## AlIn2P2As (P3m1)
SevenNet-0 (machine-learned potential) results
atomic volume: 25.4 Å³ per atom

## ZnLi3Ag4 (Im-3m)
r²SCAN results
atomic volume: 15.2 Å³ per atom

## SnSiO4 (C2221)
SevenNet-0+D3(BJ) (machine-learned potential) results
atomic volume: 15.6 Å³ per atom

## MgSiN2 (R3m)
SevenNet-0 (machine-learned potential) results
atomic volume: 11.1 Å³ per atom

## MoW3S5Te3 (Pm)
rev-vdW-DF2 results
atomic volume: 21.1 Å³ per atom

## ZnSiO3 (C2/m)
MACE-MPA-0 (machine-learned potential) results
atomic volume: 9.7 Å³ per atom
lab value: ZnSiO3 (C2/c): volume 11.05 Å³/atom (diffraction)

## SnSi3Ge4 (P-43m)
GGA-PBEsol results
atomic volume: 23.6 Å³ per atom

## NbTaY2O8 (C222)
GGA-PBE results
atomic volume: 15.0 Å³ per atom

## Sn3Ge3SeS2Te3 (Cm)
PET-OMAD-S (machine-learned potential) results
atomic volume: 25.6 Å³ per atom

## SnZrGe4Si2O16 (Cm)
rigid-ion Morse (force field) results
atomic volume: 9.8 Å³ per atom

## α-Ga2O3 (R-3c)
GGA-PBEsol results
atomic volume: 9.7 Å³ per atom
lab value: Ga2O3 (C2/m): volume 10.44 Å³/atom (273 K, diffraction)

## ZnAgZrC2 (I-4m2)
GGA-PBE results
atomic volume: 19.1 Å³ per atom